{"formula": "B20 RuGe", "sg": "P213", "case": "at 3 GPa", "xc": "DFT (PBE)", "remark": "doubtful: the gap is so narrow that the bands may be crossed or inverted", "calculated band gap [eV]": 0.13, "expt.": "RuGe (B20 cubic, P213) at ambient pressure: band gap 0.15 eV (ceramic, electrical resistivity)"}
{"formula": "Li2NbBiO6", "sg": "R3, No. 146", "xc": "B3LYP", "calculated band gap [eV]": 3.20}
{"formula": "Hf2SeTe3", "sg": "P3m1, No. 156", "xc": "r²SCAN+rVV10", "calculated band gap [eV]": 0.00}
{"formula": "CoPtSi2", "sg": "P4mm", "xc": "DFT (PBEsol)", "calculated band gap [eV]": 0.00}